DFT results

crystal  space group  method  atomic volume [Å³/atom]  lab value
CaCoGa₂  Cmcm, No. 63  r²SCAN  18.1  -
AcNa₂O₆Os  P2₁/c, No. 14  r²SCAN  13.9  -
Zr3Al4C6  R-3m  r²SCAN  12.2  Zr3Al4C6 (R3m): volume 11.97 Å³/atom (diffraction)
Au₃GaLa₂  Pmm2, No. 25  r²SCAN  23.9  -